potassium manganese trichloride (space group P2$_{1}$/m) by r2SCAN (remark: not the ground state) => cell volume per atom 31 Å³/atom
MnCo$_{4}$ (space group I4/m) by MEAM (force field) => cell volume per atom 11 Å³/atom
Ga$_{3}$SiCP$_{2}$N (space group Pm) by PBEsol => cell volume per atom 15 Å³/atom
Rh3CoRu4 (space group P2/m) by SevenNet-0 (machine-learned potential) => cell volume per atom 14 Å³/atom
rock-salt vanadium(III) nitride by LDA => cell volume per atom 8 Å³/atom; vs lab value: volume 8.77 Å³/atom (diffraction)
Sr2RuGa (space group R3m) by HSE03 => cell volume per atom 33 Å³/atom
MoPd$_{2}$ (space group R$\bar{3}$m) by BLYP => cell volume per atom 16 Å³/atom
MnFeB$_{8}$ (space group P2/m) by r2SCAN => cell volume per atom 7 Å³/atom
SrMg$_{2}$Zn$_{2}$In$_{2}$ (space group R$\bar{3}$m) by PBEsol => cell volume per atom 24 Å³/atom
Hf2Zr2NbN5 (space group Imm2) by r2SCAN => cell volume per atom 12 Å³/atom
Ti$_{2}$NbZn (space group I4/mmm) by PBEsol => cell volume per atom 16 Å³/atom
Ba$_{2}$Sr$_{3}$Ta$_{4}$O$_{15}$ (space group P3m1) by SevenNet-l3i5 (machine-learned potential) => cell volume per atom 14 Å³/atom
Sr$_{3}$HfRu$_{2}$O$_{9}$ (space group P$\bar{3}$m1) by r2SCAN => cell volume per atom 13 Å³/atom
HfNiAuAl (space group P$\bar{3}$m1) by r2SCAN => cell volume per atom 16 Å³/atom
Ru5Ni3 (space group C2/m) by r2SCAN => cell volume per atom 13 Å³/atom
Pb2SeTe (space group R3m) by PET-OMAD-S (machine-learned potential) => cell volume per atom 31 Å³/atom
CaAg$_{2}$Zn$_{2}$ (space group I4/mmm) by PET-MAD-S 1.6 (machine-learned potential) => cell volume per atom 20 Å³/atom
Ba5Sr2 (space group R-3m) by SevenNet-0 (machine-learned potential) => cell volume per atom 57 Å³/atom
germanium monophosphide (space group R$\bar{3}$m) by r2SCAN+D3(BJ) => cell volume per atom 22 Å³/atom; vs lab value: GeP (C2/m): volume 20.75 Å³/atom (90 K, diffraction)
RbSe$_{3}$ (space group P$\bar{1}$) by HSE06 => cell volume per atom 35 Å³/atom
BeCdGe$_{2}$As$_{4}$ (space group I$\bar{4}$) by r2SCAN => cell volume per atom 22 Å³/atom
ordered Sc$_{0.5}$Ga$_{0.25}$Al$_{0.25}$N (space group C2/m) by HSE06 => cell volume per atom 10 Å³/atom
TaMoO4 (space group I41md) by PBEsol => cell volume per atom 11 Å³/atom
WMoSn (space group I4/mmm) by SevenNet-l3i5 (machine-learned potential) => cell volume per atom 19 Å³/atom
NaPbIrH$_{6}$ (space group F$\bar{4}$3m) by PBEsol => cell volume per atom 11 Å³/atom
ordered Zr$_{0.5}$Ti$_{1.5}$V$_{3}$Ir (space group R3m) by BEEF-vdW => cell volume per atom 15 Å³/atom
TiCoAl$_{5}$ (space group P4/mmm) by PBEsol => cell volume per atom 15 Å³/atom
IrNi$_{6}$Ag$_{5}$ (space group Immm) by PBEsol => cell volume per atom 13 Å³/atom
Mo$_{2}$IrNiGe$_{2}$ (space group P$\bar{4}$m2) by PBEsol => cell volume per atom 14 Å³/atom
ordered AlAs$_{0.5}$Sb$_{0.5}$ (space group P3m1) by PBEsol => cell volume per atom 26 Å³/atom
W$_{2}$IrRh$_{5}$ (space group Amm2) by HSE12s => cell volume per atom 14 Å³/atom
Rh$_{8}$Cu (space group I4/mmm) by PBEsol => cell volume per atom 13 Å³/atom